[PET-OMat-S (machine-learned potential)] AlAgPtMo [No. 216]: heat of formation = 0.0 eV per atom
[r2SCAN] Hf4BC3 [Pm-3m], +2.4% uniaxial strain along [111], other dimensions held (remark: doubtful): E_strain = 9.630 meV atom⁻¹
[PBEsol] Ru2NbTa3 [No. 6]: average DOS within approximately ±0.4 eV of the Fermi level = 0.804 states/eV per atom
[PET-MAD-S 1.6 (machine-learned potential)] Ta2NbSiC4 [No. 156]: compression modulus = 212 GPa
[HSE06] SrLi2Na2P2 [No. 166] (remark: doubtful: it includes the strain energy of another functional's geometry): heat of formation = -0.8 eV per atom
[EAM (force field)] Mo2W3Ta2 [No. 166]: compression modulus = 257 GPa
[HSE06] KRbU2O6 [Fm-3m], +1% uniaxial strain along [111]: computed E_gap = 3.4 eV
[PBEsol] scheelite-type VScO4 [No. 88]: mean atomic volume = 10 Å^3/atom; vs observed: VScO4 (I41/amd): volume 11.72 Å³/atom (diffraction)
[r2SCAN] Pb2Cd2SSe2Te [No. 38]: heat of formation = -0.5 eV per atom
[HSE12s] U3O8 [No. 65], initialized in the C222 phase (remark: doubtful): computed E_gap = 2.4 eV; vs observed: U3O8 (Amm2): band gap 1.89 eV (film, UV-vis spectroscopy)
[LDA] MgCo2Sn [P4/mmm]: elastic-constant Debye temperature TD = 440.7 K
[MACE-MPA-0 (machine-learned potential)] MnV2Ti [No. 225]: minimum optical phonon frequency ω_min at the Γ point (imaginary modes negative) = 180.1 cm^-1
[r2SCAN] GaZnAu6 [No. 69]: computed E_gap = 0.0 eV
[PBEsol] Hf4N3 [No. 166]: mean atomic volume = 13 Å^3/atom
[LDA] HfTiCN [No. 160]: average DOS within approximately ±0.2 eV of the Fermi level = 0.291 states/eV per atom, mean carrier speed at the Fermi energy = 6.770 10⁵ m/s
[PBEsol] MnFe4Pt3Ni4 [Pmmm]: total magnetic moment per atom = 1.5 μ_B/atom
[HSE06+D3(BJ)] C8H10N2O3 [No. 9]: computed direct gap Eg,dir = 3.663 eV
[PBEsol] CuBSSe [No. 9]: effective mass of electrons = 0.43 m_e
[r2SCAN] In4YLa3 [No. 123], +4.5% strain along [100], no Poisson relaxation: average DOS within approximately ±0.2 eV of the Fermi level = 0.530 states/eV per atom, E_strain = 11.37 meV atom⁻¹, axial stress under uniaxial loading (tensile positive) = 2.537 GPa
[LDA] GaNiPdPt [No. 47]: average DOS within approximately ±0.2 eV of the Fermi level = 0.994 states/eV per atom, mean carrier speed at the Fermi energy = 2.680 10⁵ m/s, largest local magnetic moment (spin contribution) = 0.000 μ_B
[EV93] NiSrGe2 [No. 63]: average DOS within approximately ±0.2 eV of the Fermi level = 0.517 states/eV per atom
[TM] PtHfSe3Te [No. 8], under 1.5 GPa: average DOS within approximately ±0.2 eV of the Fermi level = 0.227 states/eV per atom
[PET-OMat-S (machine-learned potential)] CaBeO2 [No. 122]: C44 = 76.71 GPa, Poisson's ratio (Voigt–Reuss–Hill average) = 0.349, isotropic aggregate VP = 7.254 km/s, S-wave velocity of the polycrystalline material = 3.495 km/s, elastic-constant Debye temperature TD = 535.2 K
[PBEsol] TaNbVO6 [Cm], spins up-up-down: computed E_gap = 0.2 eV